Calculated properties

GGA-PBEsol gives orthorhombic NiGe (Pnma, no. 62) a volume of 13 Å³ per atom. Experiment gives it a volume of 13.40 Å³/atom (diffraction).

r²SCAN gives Pt$_8$Cu$_3$AgGa$_4$ (Immm, no. 71) (under 5 GPa pressure) a volume of 14 Å³ per atom.

GGA-PBEsol predicts that TiNbAl$_6$ (Cmme, no. 67) has a volume of 16 Å³ per atom.

r²SCAN gives AgCu$_2$Al (Pm, no. 6) (uniaxial strain ∥ [010]: -1.2%) a volume of 14 Å³ per atom.

GGA-PBEsol gives NaLa$_2$TlSe$_3$S (C2/m, no. 12) (C2/m site ordering, fraction of unlike pairs = 50%) a volume of 29 Å³ per atom.

rigid-ion Morse (force field) predicts that ordered Ba$_{0.5}$Ca$_{0.5}$TiO$_3$ (Amm2, no. 38) ((010) in-plane biaxial strain of -1.5%) (remark: doubtful) has a volume of 12 Å³ per atom.

GGA-PBEsol predicts that BaCu$_2$Sb$_2$ (P4/nmm, no. 129) has a volume of 23 Å³ per atom.

r²SCAN gives K$_5$BiO$_5$ (C2/m, no. 12) a volume of 19 Å³ per atom.